At the PBE level, LiHNb2O6 (R3) shows a volume of 10.0 Å³ per atom.
At the revPBE level, PtIn2 (Fm-3m) shows a volume of 22.9 Å³ per atom. Experiment gives PtIn2 (Fm-3m) a volume of 21.48 Å³/atom (diffraction).
At the PET-OMat-S (machine-learned potential) level, TaNbO4 (I4_1md) shows a shear modulus (Hill average) of 103.8 GPa, a Young's modulus (Hill average) of 271.7 GPa, an elastic constant C11 of 554.7 GPa, an elastic constant C12 of 31.85 GPa, an elastic constant C13 of 159.6 GPa and an elastic constant C33 of 331.3 GPa.
According to EAM (force field), A15 Zr3Au has a volume of 23.0 Å³ per atom. In experiments on it, the volume is 20.64 Å³/atom (diffraction).
According to PET-OMat-S (machine-learned potential), InAlPAs (Pmm2) (+3% biaxial strain in the (001) plane) has an energy relative to the unstrained cell of 12.40 meV/atom and a mean in-plane stress, positive in tension of 2.604 GPa.
At the PBE level, YH2Cl (P6/mmm) (remark: without LO-TO splitting) shows a highest zone-center phonon frequency of 1292 cm⁻¹.
At the PBE+rVV10L level, TiMoSe2Te2 (P-6m2) (on the lattice of WMoSe2Te2) shows a density of states within about 0.2 eV of the Fermi level of 0.540 states/eV per atom.
According to PBEsol, Sn3Ge3N8 (P-6) (+1% uniaxial strain along [1-100]) has a volume of 14.3 Å³ per atom.
At the r2SCAN level, Cu2NF (P-4m2) (at 10 GPa) shows a lattice constant a of 2.786 Å, a lattice constant c of 5.535 Å, a density of 6.187 g/cm³, a mean distance to the nearest neighbour of 1.904 Å, a shortest distance from F to its first shell of neighbours of 2.094 Å and a longest distance from F to its first shell of neighbours of 2.094 Å.
According to HSE06@PBE, rhombohedral perovskite KNbO3 has a theoretical band gap of 4.28 eV.
At the PBE level, Ag4Br3Cl (Pm-3m) shows a theoretical band gap of 0.63 eV.
At the PBE0@PBE level, MgSnO2 (P4mm) shows a theoretical band gap of 2.92 eV.
At the SevenNet-0 (machine-learned potential) level, RuFe2Co (P4/mmm) (remark: doubtful: it relaxed to a cell whose proportions differ from the given one's by over 8%) shows a formation energy of -0.03 eV per atom.
At the PBEsol level, ErYInCd (F-43m) (on the lattice of ErYHgCd) shows a mean distance to the nearest neighbour of 3.185 Å and a mean distance from the In site to its 8 nearest neighbours of 3.185 Å.
At the MEAM (force field) level, Fe3CoNi8 (P2/m) (-1.5% biaxial strain in the (010) plane) shows a volume of 11.1 Å³ per atom.
At the PBE level, Nd5Pr3Ni2Cd2 (F-43m) shows a formation energy of -0.25 eV per atom.
At the PBE level, FeNi5 (P-3m1) (+2.4% uniaxial strain along [0001], other dimensions held) shows a mean distance to the nearest neighbour of 2.495 Å, a shortest distance from Fe to its first shell of neighbours of 2.495 Å and a longest distance from Fe to its first shell of neighbours of 2.546 Å.
At the r2SCAN level, SrCaTi2O6 (P4/mmm) shows a mean electron effective mass of 0.60 electron masses.
At the PBEsol+D3(BJ) level, LiCuS (F-43m) shows a hole mass (harmonic mean over directions) of 0.443 m_e, a shear modulus (Hill average) of 47.46 GPa, a Young's modulus (Hill average) of 119.7 GPa, an elastic constant C11 of 137.6 GPa and an elastic constant C12 of 56.65 GPa.
At the PBE+U level, GeFe2O4 (Fd-3m) (spins alternating (001) planes) (remark: doubtful: it includes the strain energy of another functional's geometry) shows an energy relative to the ferromagnetic start of -14.58 meV per Fe atom.
According to PET-MAD-S 1.6 (machine-learned potential), NiCuAl2 (Imm2) (+1% uniaxial strain along [001]) has a volume of 12.8 Å³ per atom.
At the LDA level, Si2GeSn (Pmm2) (+1% biaxial strain in the (001) plane) shows a lowest optical phonon at the zone centre (negative if imaginary) of 77.24 cm⁻¹.
According to PBE+D3(BJ), WSeTe (P-6m2) has a shear modulus (Hill average) of 44.19 GPa, a Young's modulus (Hill average) of 104.0 GPa, an elastic constant C11 of 173.7 GPa, an elastic constant C12 of 29.63 GPa and an elastic constant C13 of 14.30 GPa.
According to GW (G₀W₀@PBE), SiO2 (I4_1/amd) has a theoretical smallest direct gap of 9.791 eV. Experiment gives SiO2 (P42/mnm) an optical gap of 8.75 eV (single crystal, 290 K, optical absorption threshold).